Within MGGAC, MgSn2S2Se (I4/mmm) is found to have a reciprocal of the direction-averaged inverse hole effective mass of 0.227 m0 and a median energy of optical transitions of 3.548 eV. Ba4BiCl5 (Immm) was studied in HSE, where its electron band mass equals 0.43 m0. Within GGA-PBEsol, PdInAgCu (P4mm) is found to have a N(E) within ~0.2 eV of EF of 0.328 states/eV per atom, a mean Fermi velocity ⟨vF⟩ of 8.572 10⁵ m/s, a directionally averaged bare plasma frequency of 7.347 eV, an intraband plasma energy for polarisation parallel to the basal plane of 7.437 eV, a c-axis unscreened plasma energy of 7.163 eV and a ρ × λ (directional average) of 9.075 10⁻¹⁶ Ω m². ordered Sn0.5Si0.5O2 (Cmmm) (+1% uniaxial strain parallel to [001]) was studied in rigid-ion Morse (force field), where its V/N equals 10.1 Å3/atom. Within GGA-PBEsol, ZrAl2Si (I4/mmm) is found to have a bulk modulus B of 118 GPa. YNi3Cu2 (P6/mmm) was studied in LDA (remark: doubtful: it includes the strain energy of another functional's geometry), where its formation energy equals -0.27 eV atom⁻¹. Within r²SCAN, ordered Sc0.5Al0.5N (P3m1) (external pressure of 2.5 GPa) is found to have a volume change of -1.429 %. Li4OCl2 (I4/mmm) was studied in LDA (remark: without LO-TO splitting), where its highest-frequency Γ mode without LO–TO splitting equals 648 1/cm. Cu2ZnSnS4 (I-42m) was studied in SevenNet-0 (machine-learned potential) (remark: without LO-TO splitting), where its highest-frequency Γ mode without LO–TO splitting equals 296 1/cm. In the lab, Cu2ZnSnS4 (I-4) shows a highest zone-centre phonon of 352 cm⁻¹ (single crystal, polarised Raman scattering). Within SevenNet-l3i5+D3(BJ) (machine-learned potential), AgSnI3 (P1) (remark: doubtful) is found to have a lowest optical-branch frequency at the BZ center (negative for an imaginary mode) of 11.34 1/cm. Within HSE, NiRhF6 (R-3) (+2.4% biaxial strain parallel to (0001), zero out-of-plane strain) is found to have a theoretical E_gap of 2.08 eV. Within G0W0+BSE, ilmenite-type ZnSiO3 is found to have a BSE refractive index at 589 nm of 1.860. In the lab, ZnSiO3 (amorphous) shows a refractive index of 1.65 (at 589 nm). Within PET-MAD-S 1.6 (machine-learned potential), Ba2CuO2Cl (R-3m) is found to have a Tr(κL)/3 at 300 K of 3.548 W m⁻¹ K⁻¹, a basal-plane (⊥ c) lattice thermal conductivity at T = 300 K of 4.010 W m⁻¹ K⁻¹, a lattice contribution to the c-axis thermal conductivity at 300 K of 2.624 W m⁻¹ K⁻¹ and a lattice thermal conductivity (κxx + κyy + κzz)/3 at 300 K with one isotope per element of 3.576 W m⁻¹ K⁻¹. Within r²SCAN, TaRuN2 (Pmma) is found to have a V/N of 10.2 Å3/atom. CsRbH2I4 (I422) was studied in WC, where its lowest optical-branch frequency at the BZ center (negative for an imaginary mode) equals 19.25 1/cm. LaOs2Al2B (P4/mmm) was studied in vdW-DF, where its V/N equals 17.6 Å3/atom. Within r²SCAN, HfTiRuN3 (I4mm) is found to have a V/N of 10.5 Å3/atom. Within PET-OMat-S (machine-learned potential), TiCrIr6 (P4/mmm) is found to have a formation energy of -0.46 eV atom⁻¹. Within GGA-PBEsol, SrAgCuSi2 (F222) is found to have a N(E) within ~0.4 eV of EF of 0.329 states/eV per atom. Within HSE, CsCuI2 (P4/nmm) is found to have a V/N of 39.7 Å3/atom. Within CAM-B3LYP, Li2PbO3 (C2/c) is found to have a theoretical E_gap of 5.60 eV. stishovite (SiO2) (P42/mnm) was studied in B1WC, where its theoretical E_gap equals 7.32 eV. Experimentally, it has an optical gap of 8.75 eV (single crystal, 290 K, optical absorption threshold). Within GGA-PBEsol, MgAu2SiSe4 (Pmn21) (remark: doubtful) is found to have a low-frequency dielectric constant of 13.3. Within HSE, monoclinic In2Ge2O7 is found to have a V/N of 13.0 Å3/atom. In the lab, it shows a volume of 12.54 Å³/atom (diffraction). ZrSn2S4Se2 (P3m1) was studied in HSE06+D3(BJ), where its lowest optical-branch frequency at the BZ center (negative for an imaginary mode) equals 27.12 1/cm. Within PET-OMat-S (machine-learned potential), HfZr4TiN6 (P4mm) is found to have a Hill-averaged shear modulus GH of 132.2 GPa, a Young's modulus (Voigt–Reuss–Hill average) of 335.6 GPa, a second-order elastic constant C11 of 419.5 GPa, a second-order elastic constant C12 of 198.2 GPa, a second-order elastic constant C13 of 122.5 GPa and a second-order elastic constant C33 of 456.2 GPa. Within RS-DDH, ordered K1.5Rb0.5SnAs2 (Cm) is found to have a theoretical E_gap of 1.77 eV. Within MACE-MPA-0 (machine-learned potential), Na2PdPtP2S8 (Fmmm) is found to have a formation energy of -0.56 eV atom⁻¹. MgZn4Te5 (I-4m2) was studied in GGA-PBEsol (remark: without LO-TO splitting), where its highest-frequency Γ mode without LO–TO splitting equals 294 1/cm. MgHfPd2 (Fm-3m) (+3% equibiaxial strain in (111)) was studied in GGA-PBEsol, where its theoretical E_gap equals 0.00 eV. Within MACE-MPA-0 (machine-learned potential), MgSn3 (I4/mmm) is found to have a formation energy of -0.02 eV atom⁻¹. TaGeP (P4/nmm) was studied in HSE, where its V/N equals 15.8 Å3/atom.